Computed values

Within PBEsol, the neutral point defect N(i) in N2OSnTi4 (space group P-6m2, hexagonal) (calculated in a cell of 32 atoms) is found to have a DOS within ~0.4 eV of EF of 0.468 states/eV per atom.
Within r2SCAN, Al3CuRu (space group I4mm, tetragonal) is found to have a DOS within ~0.2 eV of EF of 0.232 states/eV per atom.
Within HSE06, the neutral point defect v(Ni) in IrNi2PdSi2 (space group P4mm, tetragonal) (24-site supercell, all Δμ = 0 relative to the elemental phases) (remark: doubtful: it includes the strain energy of another functional's geometry) is found to have an E_f of 1.4 eV.
The neutral point defect v(Sb) in a sheet of AsO3Sb (calculated in a cell of 30 atoms) was studied in LDA, where its net magnetic moment of the simulation cell (spin only) equals 1 Bohr magnetons and its largest on-site spin moment equals 0.435 Bohr magnetons.
α-molybdenum diboride (space group P6/mmm, hexagonal) was studied in HSE06, where its DOS within ~0.4 eV of EF equals 0.381 states/eV per atom.
Within HSE06, the neutral point defect As(i) in AsBiCs2Sr2 (space group P4mm, tetragonal) (24-site supercell, all Δμ = 0 relative to the elemental phases) is found to have an E_f of 0.3 eV.
A two-dimensional crystal of PtSe6Sn2 (space group P-31m, trigonal) (2 ML) was studied in r2SCAN+rVV10+SOC, where its E_vac − E_CBM equals 4.7 eV.
The point defect N(B) (site 2 of 3) in B4FeHf (space group Cmmm, orthorhombic) (1 of 16 replaced) was studied in PBEsol+DMFT, where its maximum dynamically screened moment of a d shell in the paramagnetic state equals 0.303 Bohr magnetons and its largest instantaneous d-shell magnetic moment equals 1.712 Bohr magnetons.
Within PBEsol, a (101)-oriented slab of Al5Co4Ru (~11 Å thick ({510} of the parent cubic lattice)) is found to have a net magnetic moment μ of 0.2 Bohr magnetons per atom.
a CuPd6Zn2(100) slab (space group Fmmm, orthorhombic) (6.0 Å thick layer) was studied in PET-OMAD-S (machine-learned potential), where its surface energy equals 1.7 J/m2.
Within HSE06, a S3SnZr(010) slab (space group Pnma, orthorhombic) (3.7 Å thick layer) is found to have a calculated energy band gap of 2.9 eV. In the lab, bulk S3SnZr (Pnma) shows a band gap of 1.21 eV (powder, optical measurement).
AgSTl (space group Pnma, orthorhombic) was studied in HSE06, where its calculated energy band gap equals 1.0 eV.
Within PET-OMat-S (machine-learned potential), Sb4Sc5Te (space group I4/m, tetragonal) is found to have a mean atomic volume of 26 A^3/atom.
As3In8P4Sb (space group P3m1, trigonal) was studied in r2SCAN, where its a equals 4.275 angstrom and its unit-cell edge length c equals 28.19 angstrom.
Within HSE06, a (100)-oriented slab of MoV3 (~9 Å thick ({100} of the parent cubic lattice)) is found to have an electron work function of 3.8 eV.
A (100)-oriented slab of FeIr2Pt (around 8 angstroms thick, outermost iron swapped out for ruthenium) was studied in PBEsol, where its electron work function equals 5.5 eV.
chalcopyrite silver indium telluride was studied in HSE12s, where its calculated maximum bandgap in the neighbourhood of the Fermi energy equals 1.035 eV and its calculated HOMO-LUMO gap equals 1.035 eV. As measured, AgInTe2 (I-42d) has a band gap of 1.0 eV.
Ir substituting for Rh in NbRhPtPd (space group I-4m2) (20% Ir) was studied in r2SCAN+SOC, where its DOS within ~0.4 eV of EF equals 0.629 states/eV per atom.
Within PBEsol+SOC, an IrMn3(111) slab (space group Pm-3m, cubic) (6.2 Å thick layer) (remark: doubtful) is found to have an electron work function of 5.2 eV.
The (100) surface of SrZn2AlSi (space group I4mm) (4.2 Å film) was studied in SG4, where its DOS within ~0.2 eV of EF equals 0.469 states/eV per atom.
a CuKS(001) slab (space group Pnma, orthorhombic) (6.2 Å thick layer) was studied in r2SCAN+D3(BJ)-ATM, where its ionization potential (IP) equals 3.3 eV.
Within PBEsol, Ti substituting for Y in YCu2BiO2Se2 (space group P4mm) (1 in 4) (remark: doubtful: the moment doesn't fit the electron count, so bands are partly filled on this k-mesh) is found to have a calculated maximum bandgap in the neighbourhood of the Fermi energy of 0.388 eV and a calculated HOMO-LUMO gap of 0.000 eV.
The neutral point defect Ag(Zn) (site 2 of 3) in Ag3Ba2MgZn4 (space group P-4m2, tetragonal) (30-site supercell, all Δμ = 0 relative to the elemental phases) was studied in r2SCAN (remark: doubtful: the cells may differ in a second way, such as a distortion that only some of them made, so their differences needn't come from the stated change), where its E_f equals 0.0 eV.
The point defect Ge(Sb) in AsIn4P2Sb (space group P-4m2, tetragonal) (1 of 4 replaced) was studied in PBEsol (remark: doubtful), where its net magnetic moment of the simulation cell (spin only) equals 0.259 Bohr magnetons and its largest on-site spin moment equals 0.065 Bohr magnetons.